Simulation summary

compound, space group, system, measured, method, remark, result
Cu2HN, R3m, -, -, r²SCAN+rVV10, -, density of states within about 0.2 eV of the Fermi level 0.130 states/eV per atom
TiTa2Nb2Ru5, P4/mmm, +3% (001) biaxial strain, -, rSCAN, -, density of states within about 0.2 eV of the Fermi level 1.189 states/eV per atom
CsPbIBr2, P4/mmm, -, -, SevenNet-l3i5 (machine-learned potential), without LO-TO splitting, highest zone-center phonon 71 cm-1
Cs4Ge3S3, Fmm2, under 1.5 GPa, -, r2SCAN, -, volume 34.2 Å³/atom
CsKCdSe2, P-4m2, -, -, PBEsol, doubtful, mean electronic relative permittivity 5.534; long-wavelength refractive index (mean over directions) 2.353
Ba2FeVO6, Pmm2, -, -, HSE06, -, theoretical band gap 0.00 eV
In6SbAs5, P3m1, -3% uniaxial strain along [0001], -, r²SCANh, "doubtful: the run may have ended in a false, metastable or unconverged electronic or spin state", theoretical band gap 0.17 eV
Hf2ZrGeO8, P-4m2, under 1.5 GPa, -, PBE, -, volume 11.1 Å³/atom
AlB2As3, P-6m2, under 1 GPa, -, PBE+D3(BJ), -, change in volume -2.211 %
WCo7, Pmm2, +1.5% (100) biaxial strain, -, PBE, -, lattice constant a 2.551 Å; lattice constant b 4.123 Å; lattice constant c 8.837 Å; density 10.65 g/cm³; mean distance to the nearest neighbour 2.492 Å; shortest distance from Co to its first shell of neighbours 2.461 Å
Sn5Si3, P-43m, -, -, PBE, -, Vickers hardness (empirical estimate) 4.576 GPa; longitudinal speed of sound in a polycrystal 4.379 km/s; transverse speed of sound in a polycrystal 2.547 km/s; elastic Debye temperature 270.4 K
Ruddlesden-Popper Ba2ZrO4, I4/mmm, +1.5% [110] uniaxial strain, unstrained Ba2ZrO4 (I4/mmm): volume 17.16 Å³/atom (diffraction), PBE, -, volume 17.4 Å³/atom
Ag2Ni3Sn2, C2/m, +1.5% [010] uniaxial strain, -, PBE, -, volume 17.7 Å³/atom
Sr2ZrTiO6, P4/mmm, -, -, PBE, -, bulk modulus 158 GPa
PtNi2, Cmmm, -, -, LDA, doubtful, magnetic moment 0.42 μB/atom
CsTiCl3, P6_3/mmc, -, -, vdW-DF-cx, "doubtful: the k-mesh, or the interpolation on it, may be too coarse", magnetic moment 0.23 μB/atom